Task: estimate the PBE result for AlInScN$_3$ (No. 107).
Answer: volume 11.2 Å³/atom

Task: estimate the PBEsol result for PtTi$_3$Si$_4$ (No. 6) (under uniaxial strain of +2% in the [001] direction).
Answer: density of states within about 0.2 eV of the Fermi level 0.626 states/eV per atom

Task: estimate the r2SCAN result for Sn$_2$SbAuTe$_5$ (No. 156).
Answer: density of states within about 0.2 eV of the Fermi level 0.573 states/eV per atom

In the lab, unstrained Si2N2O (Cmc21) shows a volume of 11.82 Å³/atom (diffraction).
Task: estimate the PBE+D4 result for Si2N2O (Cmc21) (+2.4% biaxial strain in the (010) plane).
Answer: volume 12.3 Å³/atom

Task: estimate the PBEsol result for NbBiSr$_2$O$_6$ (No. 123).
Answer: volume 15.0 Å³/atom

Q: What does rVV10 give for BiBr (bismuth monobromide) (No. 12) (fixed BiI cell) (remark: doubtful: the gap is so narrow that the bands may be inverted)?
A: The hole mass (harmonic mean over directions) is 0.332 m_e.

Task: estimate the PBE result for Sc$_2$LuN$_3$ (No. 71) (under uniaxial strain of +1.6% in the [001] direction).
Answer: lattice constant a 3.247 Å, lattice constant b 4.598 Å, lattice constant c 9.922 Å, density 6.880 g/cm³, mean distance to the nearest neighbour 2.279 Å and shortest distance from N to its first shell of neighbours 2.269 Å

Task: estimate the PBEsol result for WCuBa$_2$O$_6$ (No. 225).
Answer: net moment 0.10 μB/atom

Q: What does PBE give for PbSi$_4$Ge$_5$ (No. 119) ((001)-plane biaxial strain: +2%)?
A: The density of states within about 0.2 eV of the Fermi level is 0.059 states/eV per atom, the energy relative to the unstrained cell is 6.697 meV/atom and the mean in-plane stress, positive in tension is 2.196 GPa.

Q: What does PBE+D3(BJ) give for Tl$_2$SbBi (No. 123) (fixed In$_2$SbBi cell)?
A: The density of states within about 0.2 eV of the Fermi level is 0.479 states/eV per atom.

Q: What does optB88-vdW give for Ti3NbSi2Ge2 (Pmmm) (at 16 GPa)?
A: The density of states within about 0.2 eV of the Fermi level is 0.585 states/eV per atom.

Task: estimate the PET-OMAD-S (machine-learned potential) result for MoTiSeS (No. 156) (under uniaxial strain of +0.75% in the [11$\bar{2}$0] direction).
Answer: volume 15.1 Å³/atom

Task: estimate the AM05 result for Ti$_5$CN$_4$ (No. 87).
Answer: theoretical band gap 0.00 eV

Task: estimate the PBE result for KSnS2 (R-3m) (+1% uniaxial strain along [0001]).
Answer: theoretical band gap 0.00 eV

Task: estimate the rev-vdW-DF2 result for WTiSeTe3 (P3m1) (at 1 GPa) (remark: without LO-TO splitting).
Answer: top optical phonon 299 cm-1

Task: estimate the PET-OMat-S+D3(BJ) (machine-learned potential) result for 1T-hafnium diselenide.
Answer: lowest optical phonon at the zone centre (negative if imaginary) 89.17 cm⁻¹

Task: estimate the PBE result for Al$_3$Mn$_{20}$B$_6$ (No. 225).
Answer: volume 10.3 Å³/atom

Task: estimate the LDA result for TiZrHfTe$_6$ (No. 146).
Answer: density of states within about 0.2 eV of the Fermi level 0.407 states/eV per atom

Q: What does PBEsol give for an ultrathin sheet of FeCoPBr?
A: The density of states within about 0.2 eV of the Fermi level is 0.640 states/eV per atom.

Task: estimate the PBE+D3(BJ) result for demicheleite-(Br) (bismuth sulfobromide) (No. 62) (under uniaxial strain of +0.75% in the [010] direction).
Answer: longest distance from Bi to its first shell of neighbours 3.046 Å and mean transverse strain -0.283 %

Task: estimate the PET-MAD-S 1.6 (machine-learned potential) result for ordered In$_{0.5}$Al$_{0.5}$N (No. 31) ((001)-plane biaxial strain: -1.5%).
Answer: energy relative to the unstrained cell 6.826 meV/atom and mean in-plane stress, positive in tension -5.800 GPa

Task: estimate the PBEsol result for Ti$_2$ZrBa$_3$O$_9$ (No. 99) (under uniaxial strain of +2.4% in the [100] direction) (remark: doubtful).
Answer: hole mass (harmonic mean over directions) 1.282 m_e

Task: estimate the RPBE result for Al$_2$ScLaO$_6$ (No. 123) (fixed LaYAl$_2$O$_6$ cell).
Answer: theoretical band gap 1.89 eV

Task: estimate the PBE result for AlAsO$_4$ (aluminum arsenate) (No. 154).
Answer: theoretical smallest direct gap 4.157 eV

Q: What does LDA give for In$_4$BAl$_3$N$_8$ (No. 8) (remark: doubtful: it includes the strain energy of another functional's geometry)?
A: The energy of formation is -0.67 eV/atom.

Task: estimate the HSE06@PBE result for HfGeSiN$_4$ (No. 6).
Answer: theoretical smallest direct gap 3.348 eV

Task: estimate the optB88-vdW result for AgCu2Sn (Amm2) (-1.5% biaxial strain in the (100) plane).
Answer: volume 16.1 Å³/atom

Task: estimate the PET-OMat-S (machine-learned potential) result for Co$_6$ZnP$_4$ (No. 187).
Answer: shear modulus (Hill average) 82.80 GPa, Young's modulus (Hill average) 218.4 GPa, elastic constant C11 332.5 GPa, elastic constant C12 139.7 GPa, elastic constant C13 146.9 GPa and elastic constant C33 281.7 GPa

Q: What does MACE-MPA-0 (machine-learned potential) give for SnPb$_3$O (No. 221)?
A: The shear modulus (Hill average) is 17.33 GPa, the Young's modulus (Hill average) is 47.69 GPa, the elastic constant C11 is 98.35 GPa, the elastic constant C12 is 47.22 GPa, the elastic constant C44 is 13.29 GPa and the Poisson's ratio (Hill average) is 0.376.

Task: estimate the PET-OMat-S+D3(BJ) (machine-learned potential) result for ZnMnCdS$_3$ (No. 44) ((001)-plane biaxial strain: +1.5%).
Answer: energy relative to the unstrained cell 1.674 meV/atom and mean in-plane stress, positive in tension 0.790 GPa

Q: What does r2SCAN give for SnHfO$_4$ (No. 164)?
A: The volume is 29.4 Å³/atom.

Task: estimate the PBE result for MnTe (P63/mmc) (at 1 GPa).
Answer: net moment 0.00 μB/atom